| Formula | Space group | System | experimental value | Theory | Remark | Result |
|---|---|---|---|---|---|---|
| Ca3NF3 | Pm-3m | - | - | r²SCAN | - | isochoric specific heat capacity (298 K) 0.796 J/(g K) |
| low-temperature monoclinic BaBiO3 | P21/c | at 300 K | BaBiO3 (C2/m): thermal conductivity 1.6 W/(m K) (295 K) | r²SCAN | - | κ_lat 1.2 W/(m·K); phonon thermal conductivity of the isotopically pure crystal 1.2 W/(m·K); lattice thermal conductivity at a grain size of 100 nm 1.2 W/(m·K); lattice heat diffusivity 0.56 mm²/s; ρc_v 2.21 MJ/(m³ K); heat-capacity-weighted anharmonic phonon linewidth as a percentage of frequency 6.9 |
| monoclinic Cs₃Bi₂ | C2/c, monoclinic | - | - | r2SCAN+rVV10 | - | mean force-constant self-term for Cs 20 N/m; mean force-constant self-term for Bi 48 N/m |
| tetragonal ZnAl₂Te₄ | I-4, tetragonal | electrons as charge carriers | - | r2SCAN + spin-orbit coupling | - | (S²σ/τ)_max at T = 300 K 11 ×10¹⁰ W/(m K² s); (S²σ/τ)_max at T = 600 K 40 ×10¹⁰ W/(m K² s); (S²σ/τ)_max at T = 900 K 76 ×10¹⁰ W/(m K² s) |
| ZnFeSi2O6 | C2/c | at 300 K | - | r2SCAN+U | - | median MFP of heat-carrying phonons 29 nm; median vg of heat-carrying phonons 3.2 km s⁻¹; median lifetime of the phonons responsible for heat conduction 8.1 ps |
| Sr4Sn4O11 | P1 | - | - | r²SCAN | - | refractive index with the optical electric field at polar angle 4° from the z-axis and azimuthal angle −147° from the x-axis 2.132; refractive index with the optical electric field at polar angle 86° from the z-axis and azimuthal angle 34° from the x-axis 2.301; refractive index with the optical electric field at polar angle 90° from the z-axis and azimuthal angle −56° from the x-axis 2.311 |
| Ba2HfTe2S2 | I4/mmm | - | - | r2SCAN + spin-orbit coupling | The undoped crystal's own electrons and holes change the coefficient by 10 μV/K or more up to 10¹⁸ per cm³ at 300 K, up to 10¹⁹ at 600 K and up to 10²⁰ at 900 K, and the second set's often at heavier doping and lower temperature too. Those values, of which some even have their sign reversed, hang on the gap, and on giving electrons and holes the same relaxation time. r2SCAN usually makes a gap too narrow. HSE06 gives these bands a gap of 0.56 eV | intrinsic a-axis conductivity per unit relaxation time (σa/τ) at T = 300 K 0.017 ×10¹⁸ per Ω m s; intrinsic a-axis conductivity per unit relaxation time (σa/τ) at T = 600 K 0.50 ×10¹⁸ per Ω m s; intrinsic a-axis conductivity per unit relaxation time (σa/τ) at T = 900 K 2.0 ×10¹⁸ per Ω m s; undoped conductivity σ along lattice vector c divided by scattering time τ at 300 K 0.010 ×10¹⁸ per Ω m s; undoped conductivity σ along lattice vector c divided by scattering time τ at 600 K 0.25 ×10¹⁸ per Ω m s; undoped conductivity σ along lattice vector c divided by scattering time τ at 900 K 0.81 ×10¹⁸ per Ω m s |
| triclinic BiCuS | P1, triclinic | - | - | r²SCAN | - | mean force-constant self-term for Bi 86 N/m; mean force-constant self-term for Cu 67 N/m; mean force-constant self-term for S 120 N/m |
| BaCaZnBi2 | Cmc21 | - | - | r2SCAN+rVV10 and r2SCAN | - | second-order elastic constant C11 80.9 GPa; second-order elastic constant C12 32.8 GPa; second-order elastic constant C13 19.6 GPa; second-order elastic constant C22 68.3 GPa; second-order elastic constant C23 15.2 GPa; second-order elastic constant C33 57.2 GPa |
| β-BiAsO₄ | - | T = 600 K | - | r²SCAN | - | median MFP of heat-carrying phonons 1.6 nm; median vg of heat-carrying phonons 1.9 km s⁻¹; median lifetime of the phonons responsible for heat conduction 1.2 ps |
| rhombohedral Mg₂TaVO₆ | R3, rhombohedral | T = 600 K | - | r2SCAN+U | - | κ_lat 3.5 W/(m·K); phonon thermal conductivity of the isotopically pure crystal 3.5 W/(m·K); lattice thermal conductivity at a grain size of 100 nm 2.8 W/(m·K); lattice heat diffusivity 0.98 mm²/s; ρc_v 3.62 MJ/(m³ K); heat-capacity-weighted anharmonic phonon linewidth as a percentage of frequency 4.9 |
| Li2ZrTeO6 | R3 | - | - | r²SCAN | - | single-axis rms displacement u_rms (Li, 298 K) 0.122 angstrom; single-axis rms displacement u_rms (Zr, 298 K) 0.058 angstrom; single-axis rms displacement u_rms (Te, 298 K) 0.050 angstrom; single-axis rms displacement u_rms (O, 298 K) 0.077 angstrom |
| tetragonal Dy₂Be₂GeO₇ | P-42₁m, tetragonal | - | - | r²SCAN | - | mean phonon frequency ⟨ω⟩ for Dy atoms 134 cm⁻¹; mean phonon frequency ⟨ω⟩ for Be atoms 697 cm⁻¹; mean phonon frequency ⟨ω⟩ for Ge atoms 316 cm⁻¹; mean phonon frequency ⟨ω⟩ for O atoms 482 cm⁻¹ |
| rhombohedral Ca₃CoScO₆ | R-3c, rhombohedral | T = 600 K | - | r2SCAN+U | - | 3rd-order/2nd-order force ratio in percent for thermal displacements with classical statistics 18; four-phonon percentage of the total scattering rate of heat-carrying phonons 12; tunnelling contribution as a percentage of thermal conductivity 20 |
| rhombohedral SrCaTeSe | R3m, rhombohedral | T = 600 K | - | r2SCAN+rVV10 | - | single-grain lattice thermal conductivity κl (a axis, 100 nm grain) 2.1 W/(m·K); intragranular κ_lat along the b axis (grain size 100 nm) 2.1 W/(m·K); c-axis κph within one 100 nm crystallite 2.2 W/(m·K) |
| orthorhombic CaZrO₃ | Cmcm, orthorhombic | T = 300 K | CaZrO3 (Pnma): thermal conductivity 4.6 W/(m K) (commercial dielectric ceramic grade) | r²SCAN | - | κ_lat 7.2 W/(m·K); phonon thermal conductivity of the isotopically pure crystal 7.3 W/(m·K); lattice thermal conductivity at a grain size of 100 nm 5.7 W/(m·K); lattice heat diffusivity 2.8 mm²/s; ρc_v 2.61 MJ/(m³ K); heat-capacity-weighted anharmonic phonon linewidth as a percentage of frequency 2.6 |